Computed values

Task: estimate the r2SCAN result for Ag4CdGe2S7 [Cc].
Answer: ρ 4.78 g/cm³, energy relative to competing phases 4 meV/atom and atomization energy per atom 3.31 eV atom⁻¹

Q: What does an optimally tuned hybrid (PBE-based) give for Zn9Ge8Ta2O30 [R-3, no. 148]?
A: The tuned short-range Hartree–Fock exchange fraction is 26.0 % and the spread of the Wannier function used for tuning is 0.99 Å².

Task: estimate the HSE06 result for Cd5O10P2 [P2_1/c, no. 14].
Answer: calculated energy band gap 3.11 eV

Q: What does r2SCAN give for Nb2HfO6 [P4_2/mnm, no. 136]?
A: The ρ is 7.01 g/cm³, the energy relative to competing phases is 78 meV/atom and the atomization energy per atom is 7.08 eV atom⁻¹.

Q: What does r2SCAN give for GdLiSi2N4 [Pc, no. 7] (remark: the magnetic order is undecided)?
A: The largest site-resolved magnetic moment is 6.86 μB, the saturation magnetic polarisation Js is 0.00 T and the energy gain of the FM state over the most stable alternative spin configuration is 0.0 meV per magnetic atom.

Q: What does r²SCAN+rVV10 give for Ni2Mo3O8 [P63mc]?
A: The largest site-resolved magnetic moment is 1.63 μB, the saturation magnetic polarisation Js is 0.33 T and the energy gain of the FM state over the most stable alternative spin configuration is 2 meV per magnetic atom.
Experimentally, it has an ordered moment of 1.47 μB (hexagonal, polar honeycomb M2Mo3O8 type, single crystal, for Ni, 2 K, single-crystal neutron diffraction).

Q: What does HSE06 give for FeBeZnRb2Te4 [C2/c, no. 15]?
A: The calculated Eg^dir is 1.82 eV.

Task: estimate the r2SCAN result for charge-ordered V2AlO4.
Answer: ρ 4.57 g/cm³, energy relative to competing phases -45 meV/atom, atomization energy per atom 6.30 eV atom⁻¹ and Fermi-level density of states 0.09 per eV per atom

Q: What does r²SCAN+rVV10 give for WKO3 [Pn-3, no. 201]?
A: The G-modulus is 62 GPa and the Young's modulus (Y) is 157 GPa.

Q: What does r2SCAN give for Ge3Ir2Te3 [R-3, no. 148]?
A: The ρ is 8.96 g/cm³, the energy relative to competing phases is -45 meV/atom and the atomization energy per atom is 4.48 eV atom⁻¹.

Task: estimate the r²SCAN+rVV10 result for RbGeI2Cl [Cm].
Answer: incompressibility 14 GPa

Task: estimate the r²SCAN+rVV10 result for Mn2BaAs2 [I4/mmm, no. 139].
Answer: G-modulus 32 GPa and Young's modulus (Y) 80 GPa

Q: What does r²SCAN+rVV10 give for the Ti2PbO6 (311) surface [Pbcn, no. 60] (remark: about 0.6 eV less on a face of like energy)?
A: The depth of the valence band maximum below the vacuum level in semilocal DFT is 7.81 eV and the electron affinity (semilocal DFT) is 5.51 eV.

Task: estimate the r²SCAN+rVV10 result for W2BiO7 [I4/mmm, no. 139].
Answer: volume per atom 12.0 Å3/atom

Task: estimate the r²SCAN+rVV10 result for the Ag2Sm5Sb (112) surface [I4/mcm, no. 140].
Answer: electron work function 3.03 eV

Task: estimate the r²SCAN+rVV10 result for TaAl2Se4 [P-3m1, no. 164].
Answer: G-modulus 16 GPa and Young's modulus (Y) 40 GPa

Task: estimate the r2SCAN result for Al2ZnPt2Si [P-4m2, no. 115].
Answer: incompressibility 147 GPa

Task: estimate the r2SCAN result for Ti3TcRu2 [Cmmm].
Answer: magnetization M 0.00 μB per atom

Task: estimate the r2SCAN result for the Ca10CO27P6 (101) surface [P1, no. 1].
Answer: surface formation energy 0.88 J m⁻²

Task: estimate the r2SCAN result for Ga2Ni2Li2Ge [R3m, no. 160].
Answer: heat of formation -0.34 eV atom⁻¹

Task: estimate the r²SCAN+rVV10 result for NbReO6 [P21/m].
Answer: heat of formation -2.21 eV atom⁻¹

Q: What does rev-vdW-DF2 give for Bi2Te2S [P6_3mc, no. 186]?
A: The heat of formation is -0.30 eV atom⁻¹.

Q: What does DD-RSH-CAM with spin-orbit coupling give for ZrCdO3 [Pnma, no. 62]?
A: The calculated energy band gap is 5.02 eV.

Task: estimate the r2SCAN result for Na2Si2O3Se2 [C2, no. 5].
Answer: heat of formation -2.07 eV atom⁻¹